Q: What does RPBE give for BaSrTi2O6 [Amm2]?
A: The electron effective mass m* is 0.90 m_0.

Q: What does PBEsol give for ordered In₀.₅Ga₀.₅N [P3m1] (+0.75% uniaxial strain along [1-100])?
A: The strain energy is 0.421 meV/atom and the axial stress under uniaxial loading (tensile positive) is 1.449 GPa.

Task: estimate the r2SCAN result for GaAlS₃ [Cc] (+1.5% biaxial strain in the (001) plane).
Answer: d_max from Al to its first coordination shell 2.309 Å and perpendicular strain ε⊥ along the (001) normal -0.549 %

Q: What does SevenNet-l3i5 (machine-learned potential) give for Ag₇Cu₅Sn₃Sb [Pmm2]?
A: The enthalpy of formation is 0.05 eV per atom.

Q: What does TPSS give for ordered ZrMo₀.₅W₀.₅Si₄ [C222] (remark: doubtful: it includes the strain energy of another functional's geometry)?
A: The enthalpy of formation is -0.47 eV per atom.

Task: estimate the WC result for a 2D form of Sc₂BiSbSe₄Te₂ (-1% biaxial strain in its plane) (remark: doubtful).
Answer: electron affinity 3.06 eV

Task: estimate the PET-OMat-S (machine-learned potential) result for Li₃LaBi₂ [P-3m1] (-1% biaxial strain in the (0001) plane).
Answer: wavenumber of the lowest-lying optical phonon at the Brillouin zone centre (negative if imaginary) 62.52 1/cm

Q: What does PW91 give for a 2D form of SnPtS₂Se₂ (+2.4% biaxial strain in its plane)?
A: The hole eff. mass (directional harmonic avg.) is 0.459 m_0.

Q: What does PBE+D3(BJ) give for ordered W₀.₅Mo₀.₅S₂ [R3m]?
A: The calculated minimum direct band gap is 1.562 eV.
In the lab, W0.5Mo0.5S2 (alloy, P63/mmc) shows a smallest direct gap of 1.86 eV (300 K, A exciton transition energy, exciton binding not added).

Task: estimate the PET-OMAD-S (machine-learned potential) result for monoclinic InGaO3 [C2/m] (-0.5% uniaxial strain along [010]).
Answer: strain energy 0.208 meV/atom and axial stress under uniaxial loading (tensile positive) -1.055 GPa

Q: What does HSE06@PBE give for ordered Sn₀.₂₅Si₀.₇₅O₂ [C2/m]?
A: The calculated minimum direct band gap is 5.474 eV.

Q: What does PET-OMat-S (machine-learned potential) give for CaMg₁₄Nb [P-6m2] (-0.8% biaxial strain in the (0001) plane)?
A: The atomic volume is 22.8 Å³/atom.

Task: estimate the PBE0@PBE result for a 2D form of ordered WS₁.₅Se₀.₅ (+1.5% uniaxial strain along a shortest lattice vector).
Answer: calculated minimum direct band gap 3.025 eV

Q: What does TPSS give for NiGa₂S₄ (nickel gallium sulfide) [C2/m] (+1% uniaxial strain along [010])?
A: The calculated Eg is 0.40 eV.
Experiment gives unstrained NiGa2S4 (trigonal layered, P-3m1) an optical gap of 1.5 eV (single crystal, reflectance with Kramers-Kronig analysis).

Q: What does LDA (VWN) give for Fe₆AgNi [P-6m2]?
A: The calculated Eg is 0.00 eV.

Q: What does PBE give for ordered RuSn₀.₂₅Si₀.₇₅ [R3] (on the lattice of Ru4GeSi3) (remark: doubtful: the gap is so narrow that the bands may be crossed or inverted)?
A: The calculated Eg is 0.02 eV.